Computed values

crystal; space group; case; method; remark; result; experiment
CoPtNi; P3m1; -; r2SCAN; -; "density of states within about 0.2 eV of the Fermi level 1.015 states/eV per atom; mean Fermi velocity 3.696 10⁵ m/s; spin polarisation near the Fermi level -68.41 %; largest spin moment on one atom 2.103 μB"; -
tetragonal RuNiSi₄; P4/mmm; -; PBE; -; density of states within about 0.4 eV of the Fermi level 0.343 states/eV per atom; -
CrCl3; C2/m; sheet, 2 layers; rev-vdW-DF2; -; "mean distance to the nearest neighbour 2.342 Å; height between the outermost atoms 8.447 Å; mean spacing of the layers 5.776 Å"; -
orthorhombic InGaAl₄As₆; C222; -; PBEsol; doubtful; static dielectric constant 13.1; -
orthorhombic Li₂Bi₂Se₃S; Imm2; (100) facet, film 11.2 angstroms in thickness; LDA; -; surface energy 0.31 J/m²; -
trigonal TaWC; P3m1; -; PET-MAD-S 1.6 (machine-learned potential); -; volume 13.1 Å³ per atom; -
HfMoC; P3m1; -; MACE-MPA-0 (machine-learned potential); without LO-TO splitting; highest zone-center phonon 476 cm⁻¹; -
rhombohedral ordered PbS₀.₅Se₀.₅; R-3m; substitutional Te impurity at the Se site, 1 in every 7 substituted; r2SCAN+rVV10; -; "calculated widest gap near the Fermi level 0.714 eV; calculated gap between filled and empty levels 0.714 eV"; undoped PbS0.5Se0.5 (alloy, Fm-3m): band gap = 0.33 eV (300 K)
monoclinic ordered Sc₀.₇₅Al₀.₂₅N; P2₁/m; -; mBJ; -; calculated band gap 1.27 eV; -
SiO₂ (silicon dioxide); -; slab model of the (100) surface, thickness ≈ 8 Å; HSE06; -; calculated smallest direct gap 7.377 eV; -
trigonal GaAl₅N₅P; P3m1; substitutional Cd impurity at the Al site (site 2 of 5), 1 in every 15 substituted; LDA; -; substitution energy 2.93 eV; -
Chevrel-phase Mo₆TlSe₈; -; substitutional Br impurity at the Se site (3-fold site), 1 in every 16 substituted; LDA; doubtful: it includes the strain energy of another functional's geometry; substitution energy -0.48 eV; -
orthorhombic HfGeO₄ (hafnium germanate); Cmmm; (100) facet, film 13.1 angstroms in thickness; PBE; doubtful: it includes the strain energy of another functional's geometry; surface energy 0.76 J/m²; -
trigonal ordered CdS₀.₅Se₀.₅; P3m1; -; HSE06@PBE; -; "calculated widest gap near the Fermi level 1.498 eV; calculated gap between filled and empty levels 1.498 eV"; -
monoclinic WIr₃O₈; P2/m; -; PBEsol; -; density of states within about 0.4 eV of the Fermi level 0.509 states/eV per atom; -
B20 nickel monosilicide; -; -; PBEsol; -; density of states within about 0.2 eV of the Fermi level 0.329 states/eV per atom; -